Formula & Space group & Case & Method & Total magnetic moment per atom [μB per atom] & experiment \\
\hline
VTaTe$_{8}$ & #89 & - & RPBE & 0.08 & - \\
ZnMn & #221 & (110) surface, 8.3 Å thick & LDA & 1.49 & - \\
CoPd & R-3m & (11-20) surface, 5.4 Å film & LDA & 1.13 & - \\
NiMnCl$_{2}$Br$_{2}$ & #12 & ultrathin sheet, 1 ML & LDA & 1.17 & - \\
MnYSi & #129 & (100) surface, 9.7 Å thick & r2SCAN & 0.90 & - \\
Ni$_{3}$Fe$_{2}$ & #12 & (100) surface, 7.2 Å thick & PBEsol & 1.51 & - \\
Ni$_{7}$Co$_{2}$Fe$_{3}$ & #10 & - & PBEsol & 1.30 & - \\
MoFe2B4 & - & (001) film, about 12 Å thick & r2SCAN & 0.42 & - \\
Ni$_{2}$PtFe & #47 & - & r2SCAN & 1.22 & - \\
Cr$_{2}$CdS$_{4}$ thiospinel & - & - & HSE06 & 0.86 & saturation moment per atom 0.8571 μB \\
Fe$_{6}$LiGe$_{4}$ & #166 & (0001) surface, 12.8 Å thick & LDA & 0.89 & - \\
HfTiNbVO8 & Pm & - & r2SCAN & 0.17 & - \\
FeNi & #166 & - & PBEsol & 1.55 & Fe0.5Ni0.5 (alloy, Fm-3m): saturation moment per atom 1.69 μB (experimental value quoted from Swartzendruber et al.) \\
AlCo & - & film with its surfaces parallel to the (110) planes, ~8 Å thick, outermost Al replaced by Pt & PBE & 0.76 & - \\
SnTiCo$_{2}$O$_{6}$ & #146 & - & PBEsol & 0.60 & - \\
MnCoPb & P63/mmc & - & PBE & 1.45 & - \\